[PET-MAD-S 1.6 (machine-learned potential)] GaSc4N5 (I4/m, No. 87): ΔEf = -1.79 eV/atom
[TPSS] Ba2TiRuO6 (Fm-3m, No. 225) (remark: doubtful: the cells may be in different spin or electronic states, so their differences needn't come from the stated change): average DOS within approximately ±0.2 eV of the Fermi level = 0.662 states/eV per atom
[AM05] ZnCd3S4 (Cm), P1 order with 46% unlike pairs: energy relative to the Cm ordering = -5.153 meV atom⁻¹
[r2SCAN] BiAsSeTe2, sheet, on the lattice of BiInSeTe2 (remark: doubtful): electron affinity = 4.95 eV
[r2SCAN] Ta3NbC4 (C2/m, No. 12): V/N = 11.2 Å³/atom
[r²SCAN+rVV10] AuGaTe2 (P-6m2, No. 187): average DOS within approximately ±0.4 eV of the Fermi level = 0.462 states/eV per atom
[PET-OMAD-S (machine-learned potential)] HfRuBi (P-62m, No. 189), at 2 GPa: V/N = 19.2 Å³/atom
[PW91] NaMnH3 (Pm-3m, No. 221) (remark: not the ground state): computed E_gap = 0.38 eV
[PBEsol] MgCd2ZnO4 (P3m1): V/N = 14.0 Å³/atom
[LDA] 4H diamond (C) (P63/mmc): computed E_gap = 4.65 eV; vs expt.: C (diamond, Fd-3m): band gap = 5.6 eV
[MACE-MPA-0 (machine-learned potential)] P4As (I4/mmm, No. 139) (remark: without LO-TO splitting): ω_max(Γ) = 347 1/cm
[PBEsol] GaAlN2 (P3m1, No. 156), uniaxial [1-100] strain of +0.5%: cell length a = 3.157 angstrom, c-axis lattice parameter = 5.091 angstrom, ρ = 4.729 g/cc, mean NN distance = 1.910 angstrom, shortest bond length from Al to its first coordination sphere = 1.899 angstrom, longest Al–neighbour distance in the first coordination sphere = 1.909 angstrom
[PBE] columbite MgNb2O6: computed direct gap Eg,dir = 3.722 eV; vs expt.: optical gap = 4.2 eV (single crystal, 15 K, optical absorption edge)
[RPBE] LaRu3Si2 (P6/mmm, No. 191): average DOS within approximately ±0.2 eV of the Fermi level = 0.904 states/eV per atom
[GW (G0W0 from PBE)] YScGaN3 (P3m1), on the lattice of YScInN3: computed direct gap Eg,dir = 2.495 eV
[PBEsol] RuCu (P4/mmm, No. 123): V/N = 12.6 Å³/atom